Simulation summary

hcp elemental ruthenium [P63/mmc], at 8 GPa
functional: PBEsol
volume per atom: 13.0 Å³ per atom
expt.: Ru (P63/mmc) at ambient pressure: volume 13.55 Å³/atom (diffraction)

ordered W0.5Mo0.5SSe [P3m1], -3.6% biaxial strain in the (0001) plane
functional: HSE06@PBE
calculated min. direct gap: 1.339 eV
expt.: W0.5Mo0.5SSe (alloy, P63/mmc): optical gap 1.74 eV (nanostructure, UV-Vis absorbance)

BiSb3S6, sheet
functional: HSE06
calculated min. direct gap: 1.476 eV

Ni4Pt4CoFe3 [Pmm2]
functional: PBE
formation enthalpy: -0.15 eV/atom

matlockite (PbFCl) [P4/nmm], -2.25% biaxial strain in the (001) plane, other dimensions held
functional: HSE06
calculated min. direct gap: 4.663 eV
expt.: unstrained PbFCl (P4/nmm): band gap 5.2 eV (single crystal, reflection spectroscopy)

Bi2Cd2AuAg [R3m], +1% biaxial strain in the (0001) plane, other dimensions held
functional: PBE
calculated band gap: 0.00 eV

B2NP [P3m1], -1% uniaxial strain along [1-100]
functional: PBEsol
calculated band gap: 0.00 eV

Cd2MgSSe2 [Imm2], -3.6% biaxial strain in the (001) plane, other dimensions held
functional: HSE03
calculated min. direct gap: 2.133 eV

1T-HfSe2 [P-3m1], +1.5% biaxial strain in the (0001) plane
functional: LDA
E_strain: 4.879 meV/atom
mean biaxial stress (tension positive): 2.169 GPa

ordered PtS1.25Se0.75 [Cm]
functional: MACE-MPA-0 (machine-learned potential)
polycrystalline shear modulus in the Voigt-Reuss-Hill approximation: 22.68 GPa
Hill Young's modulus EH: 59.92 GPa
VRH Poisson's ratio: 0.321
vL (polycrystal): 3.409 km s⁻¹
polycrystalline shear wave velocity: 1.750 km s⁻¹
Debye temperature from elastic constants: 208.2 K

Co2CdO3 [C2/m]
functional: PBE
unit cell dimension a: 5.547 Å
unit cell dimension b: 3.135 Å
cell length c: 7.395 Å
density: 7.189 g cm⁻³
mean nearest-neighbour distance: 2.121 Å
lattice parameter β (conventional cell): 91.69 degrees

Al3NiCoCu [P3m1]
functional: PBE
formation enthalpy: -0.48 eV/atom

In6N2As3Sb [P3m1], -1% uniaxial strain along [11-20]
functional: LDA
unit cell dimension a: 4.030 Å
cell length c: 20.41 Å
density: 6.200 g cm⁻³
mean nearest-neighbour distance: 2.389 Å
shortest In nearest-neighbour distance: 2.123 Å
longest In–neighbour distance in the first coordination sphere: 2.621 Å

niobium-three-tin [P63/mmc]
functional: PBE
D(E) averaged from about 0.2 eV below to about 0.2 eV above EF: 1.206 states/eV per atom

beta-MgCl2 [P-3m1], +1.5% biaxial strain in the (0001) plane
functional: PBEsol
harmonic average of the effective mass of holes over crystal directions: 1.274 m_0

InGaAl2O6 [Cm], +4.5% biaxial strain in the (100) plane
functional: LAK
calculated band gap: 3.44 eV